Crystal  Symmetry  Functional  Remark  Result  experimental value
SiGe  P-6m2  DFT-HSE06  -  theoretical smallest direct gap 0.783 eV  -
α-Sr2VO4  -  DFT-PBE  doubtful: it includes the strain energy of another functional's geometry  formation energy -2.75 eV per atom  -
Co  Fm-3m  DFT-PBE  -  magnetic moment 1.63 μB per atom  saturation moment per atom 1.7 μB (close-packed cubic)
Cs2AgTlCl6  P4/mmm  SevenNet-0 (machine-learned potential)  -  volume 32.1 Å³ per atom  -
hexagonal Nb3Al3C5  P6_3/mmc  DFT-PBE  -  density of states within about 0.4 eV of the Fermi level 0.295 states/eV per atom  -
orthorhombic ordered Ta0.5Nb0.5P  Imm2  DFT-PBE  -  lattice constant a 3.335 Å; lattice constant b 3.349 Å; lattice constant c 11.43 Å; density 8.738 g/cm³; mean distance to the nearest neighbour 2.537 Å  -
rhombohedral PbSnBr4  R-3m  rev-vdW-DF2  -  elastic constant C33 18.20 GPa; elastic constant C44 7.19 GPa; Poisson's ratio (Hill average) 0.305  -
trigonal Cu2PbSnS5  P3m1  DFT (LDA)  -  formation energy -0.30 eV per atom  -
TaAg3  Pm-3m  DFT-PBE  -  volume 18.1 Å³ per atom  -
Pd8In3Sn  P-6m2  SCAN  -  density of states within about 0.4 eV of the Fermi level 0.363 states/eV per atom  -
rhombohedral Mg5ZnSe6  R3  SevenNet-l3i5 (machine-learned potential)  -  elastic constant C44 15.75 GPa  -
zinc-blende ZnS  -  DFT-PBEsol  -  shear modulus (Hill average) 34.95 GPa; Young's modulus (Hill average) 91.36 GPa; elastic constant C11 107.1 GPa; elastic constant C12 64.89 GPa; elastic constant C44 48.98 GPa  shear modulus 31.2 GPa (β), Young's modulus 75 GPa (zincblende), C11 104.62 GPa (β, single crystal), C12 65.3 GPa (single crystal, 300 K), C44 43.6 GPa (sphalerite, single crystal, 298 K)